Calculated properties

formula & symmetry & system & method & mean atomic volume [Å^3/atom] & experimental value \\
\hline
NiCo$_3$Si$_8$ & Cmmm & - & PET-MAD-S 1.6 (machine-learned potential) & 12.5 & - \\
ScAl3O6 & R3 & -1% biaxial strain in the (0001) plane & rigid-ion Morse (force field) & 9.1 & - \\
Pb$_2$AsTaO$_6$ & Amm2 & - & PET-OMAD-S (machine-learned potential) & 14.6 & - \\
Zn3P2 & Pn-3m & - & MACE-MPA-0 (machine-learned potential) & 18.6 & Zn3P2 (P42/nmc): volume = 18.59 Å³/atom (diffraction) \\
CrLi$_2$Se$_2$ & P$\bar{4}$m2 & - & WC & 21.0 & - \\
Sn$_2$ZnMg$_2$ & P2/c & - & PBEsol & 23.3 & - \\
ordered Hg$_{0.5}$Zn$_{0.5}$S$_{0.5}$Se$_{0.5}$ & R3m & - & PBEsol & 23.8 & - \\
cubic CsPbCl3 & Pm-3m & - & PBEsol & 35.5 & volume = 35.22 Å³/atom (diffraction) \\
Zn2SSe & P3m1 & +3% biaxial strain in the (0001) plane & revPBE+D3 & 21.6 & - \\
cubic Laves phase SrPd2 & Fd-3m & - & r2SCAN & 20.3 & volume = 19.97 Å³/atom (diffraction) \\
HfMoN2 & P-6m2 & - & PET-MAD-S 1.6 (machine-learned potential) & 10.6 & - \\
TiGe & F$\bar{4}$3m & - & rSCAN & 24.6 & - \\